In the lab, Cs1 Na1 Se1 (P4/nmm) shows a volume of 33.56 Å³/atom (diffraction). Within r2SCAN, Cs1 Na1 Se1 (P4/nmm) is found to have a volume of 33.7 Å³ per atom.